crystal	space group	system	measured	method	remark	result
Ca2Si	Fm-3m	-	Ca2Si (Pnma): band gap = 0.9 eV (298 K, from conductivity slope or optical absorption edge, not stated which)	PBE	-	computed band gap E$_g$ 0.57 eV
NiCuAl	I4mm	-	-	MACE-MPA-0 (machine-learned potential)	-	stiffness matrix element C44 101.8 GPa; Voigt-Reuss-Hill Poisson ratio ν$_{VRH}$ 0.381
rock-salt PbSe	Fm-3m	-1% uniaxial strain along [001]	-	GFN1-xTB (tight binding)	-	E$_{strained}$ − E$_{unstrained}$ 2.381 meV/atom; uniaxial stress (tension positive) -2.977 GPa
Cd$_2$MgTe$_3$	I$\bar{4}$m2	-	-	PBEsol	-	hole eff. mass (directional harmonic avg.) 0.231 m_e; G$_{Hill}$ 13.20 GPa; modulus of elasticity (Hill average) 35.64 GPa; stiffness matrix element C11 61.82 GPa; stiffness matrix element C12 24.08 GPa
cubic Na$_3$SbSe$_4$	I$\bar{4}$3m	+1% biaxial strain in the (001) plane	unstrained Na3SbSe4 (I-43m): volume = 26.38 Å³/atom (diffraction)	revPBE	-	volume 29.5 Å^3/atom
CoPtO$_2$ delafossite	-	+4.5% biaxial strain in the (0001) plane, other dimensions held	-	PBEsol	-	average nearest-neighbour interatomic distance 1.956 Å; shortest Pt nearest-neighbour distance 2.009 Å; longest center-to-vertex distance in the Pt coordination polyhedron 2.009 Å
rhombohedral GaF$_3$	-	on the lattice of AlF3	-	PBEsol	-	average nearest-neighbour interatomic distance 1.889 Å; mean distance d$_{avg}$ of the 6 nearest atoms from the Ga site 1.889 Å
Zr$_2$Li$_5$	R$\bar{3}$m	-	-	LDA	-	N(E) within ~0.2 eV of E$_F$ 0.697 states/eV per atom
Zr2N2S	P-3m1	+1.5% biaxial strain in the (0001) plane	-	PBEsol	-	stiffness matrix element C33 246.8 GPa; stiffness matrix element C44 99.98 GPa; E$_{strained}$ − E$_{unstrained}$ 6.685 meV/atom; avg. in-plane stress (+ = tension) 4.942 GPa; Voigt-Reuss-Hill Poisson ratio ν$_{VRH}$ 0.276; longitudinal sound speed in the polycrystalline material 6.885 km s⁻¹
chalcopyrite CuGaSe2	I-42d	-	a = 5.61 Å (298 K), density = 5.56 g/cm³ (chalcopyrite)	PBEsol	-	lattice constant a 5.576 Å; c 11.08 Å; density ρ 5.614 g/cc; average nearest-neighbour interatomic distance 2.397 Å
rock-salt NaCl	Fm-3m	-	volume = 21.99 Å³/atom (293 K, diffraction)	PBE	-	volume 23.2 Å^3/atom
PdK$_2$Br$_4$	P4/mmm	+3% uniaxial strain along [001]	-	PBEsol	-	conduction-band effective mass 0.72 m_e
tetragonal BaO$_2$	I4/mmm	-1.2% biaxial strain in the (001) plane	unstrained BaO2 (I4/mmm): highest zone-centre phonon = 843 cm⁻¹ (powder, Raman)	r2SCAN	without LO-TO splitting	maximum zone-center phonon frequency (no LO-TO splitting) 907 cm⁻¹
ZnO	F-43m	+2.4% biaxial strain in the (001) plane, other dimensions held	-	PBE	-	min. optical phonon freq. at Γ (imag. as negative) 324.6 cm⁻¹
antifluorite PtK$_2$Cl$_6$	-	-	-	PET-MAD-S 1.6 (machine-learned potential)	-	G$_{Hill}$ 8.50 GPa; modulus of elasticity (Hill average) 21.67 GPa; stiffness matrix element C11 25.44 GPa; stiffness matrix element C12 11.30 GPa; stiffness matrix element C44 9.62 GPa; Voigt-Reuss-Hill Poisson ratio ν$_{VRH}$ 0.275
Pt	Fm-3m	-2.4% uniaxial strain along [110]	unstrained Pt (Fm-3m): volume = 15.08 Å³/atom (diffraction)	EAM (force field)	-	volume 15.0 Å^3/atom
Al$_2$Y	Fd$\bar{3}$m	-	-	PBEsol+SOC	-	volume 19.8 Å^3/atom
AlGa$_2$P$_2$Sb	I$\bar{4}$m2	-	-	PBEsol	-	volume 22.8 Å^3/atom
Mg$_2$LaGe$_2$	P$\bar{3}$m1	-	-	PBEsol	-	stiffness matrix element C33 79.33 GPa; stiffness matrix element C44 30.90 GPa; direction-averaged Drude plasma frequency 4.235 eV; Drude plasma frequency for light polarized in the basal plane 4.226 eV; Drude plasma frequency for light polarized along c 4.254 eV; (ρλ)_avg over directions 15.55 10⁻¹⁶ Ω m²
CdSrSi	P$\bar{6}$m2	-	-	PBE	-	computed band gap E$_g$ 0.00 eV
cubic ReO$_3$	-	+2.4% biaxial strain in the (001) plane	-	r2SCAN	doubtful	N(E) within ~0.2 eV of E$_F$ 0.226 states/eV per atom
3C-SiC	-	-1.6% uniaxial strain along [110]	unstrained SiC (zincblende, F-43m): electron mass = 0.31 m_e	PBE+D3(BJ)	-	conduction-band effective mass 0.29 m_e
RbN$_3$	P4/mmm	+3% biaxial strain in the (100) plane	-	PBEsol0	-	computed band gap E$_g$ 5.55 eV
TiNb2N3	P-6m2	-	-	PBEsol	-	basal-plane ρλ 14.44 10⁻¹⁶ Ω m²; ρλ along the c-axis 106.2 10⁻¹⁶ Ω m²; Voigt-Reuss-Hill Poisson ratio ν$_{VRH}$ 0.237; longitudinal sound speed in the polycrystalline material 8.859 km s⁻¹; polycrystalline shear wave velocity 5.203 km s⁻¹; θ$_D$ from the mean sound velocity 789.6 K
SnCuSc	F$\bar{4}$3m	-	-	rSCAN	-	volume 19.8 Å^3/atom
ordered Zn$_{0.5}$Hg$_{0.5}$Se	P3m1	-	-	PET-OMat-S (machine-learned potential)	-	volume 27.1 Å^3/atom
zircon-type LuVO4	I41/amd	at 9 GPa	LuVO4 (zircon type, I41/amd) at ambient pressure: a = 7.024, c = 6.232 Å; LuVO4 (zircon-type, I41/amd): density = 6.266 g/cm³ (single crystal, 296 K, X-ray density, single-crystal X-ray diffraction)	PBEsol	-	lattice constant a 6.879 Å; c 6.102 Å; density ρ 6.668 g/cc; average nearest-neighbour interatomic distance 1.775 Å; shortest V nearest-neighbour distance 1.694 Å; longest center-to-vertex distance in the V coordination polyhedron 1.694 Å
CaBe2P2	P-3m1	-	-	optB88-vdW	-	formation energy per atom -0.86 eV per atom
wurtzite AlN	P63mc	-2.25% uniaxial strain along [11-20]	unstrained AlN (P63mc): volume = 10.43 Å³/atom (diffraction)	rSCAN	-	volume 10.2 Å^3/atom
Al$_5$PtTa$_2$	P4/mmm	-	-	PBEsol	-	volume 15.7 Å^3/atom
antifluorite Rb$_2$S	-	-	-	GW (G₀W₀@PBE)	-	computed band gap E$_g$ 3.59 eV
body-centered cubic Rb	-	at 2 GPa	-	r2SCAN	-	N(E) within ~0.2 eV of E$_F$ 0.825 states/eV per atom; Fermi velocity averaged over the Fermi surface 7.178 10⁵ m/s